Calculated properties

Compound; Space group; Case; Theory; V/N [Å3/atom]; measured
Sr7Co2O10; Immm; -; DFT-r2SCAN; 15.2; -
Fe2RhSi; R-3m; -; DFT-r2SCAN; 12.0; -
BiMnSe2Br; C2/m; -; r2SCAN+rVV10; 25.6; -
ErSbO4; P2_1/c; -; DFT-r2SCAN; 12.2; -
K2HgSe2; Ibam; -; DFT-r2SCAN; 32.8; -
CeNi2Al3; P6/mmm; -; DFT-r2SCAN; 16.1; -
NaZnN; Cmme; -; DFT-r2SCAN; 15.0; -
TlHgAuSe2; P2/c; -; HSE06+D3; 26.2; -
KLaGeSe4; P21; -; DFT-r2SCAN; 30.6; -
ErB3O6; P2_1; -; DFT-PBE; 8.6; -
YNi3Zn2; P6/mmm; no spin; DFT-r2SCAN; 14.4; -
Cr2OsO6; P4_2/mnm; -; r2SCAN+U; 10.2; -
HgAl2(PO4)2; I-42m; -; DFT-r2SCAN; 19.1; -
VOBr; R-3m; -; r2SCAN+rVV10; 15.9; VOBr (Pmmn): volume 17.92 Å³/atom (diffraction)
YIr2B2; Fddd; nonmagnetic calculation; DFT-r2SCAN; 14.6; YIr2B2 (Fddd): volume 14.40 Å³/atom (diffraction)
BaLaTi2O6; Fm-3m; -; DFT-r2SCAN; 12.4; -